DFT results

With revTPSS, we obtain for ThGa (I4$_1$/amd, No. 141) an atomic volume of 25 Å3/atom. Measurements on ThGa (Pnma) find a volume of 25.58 Å³/atom (diffraction).
With r²SCAN, we obtain for a (010) slab of AcGe (Cmcm, No. 63) an E$_{vac}$ − E$_F$ of 2.5 eV.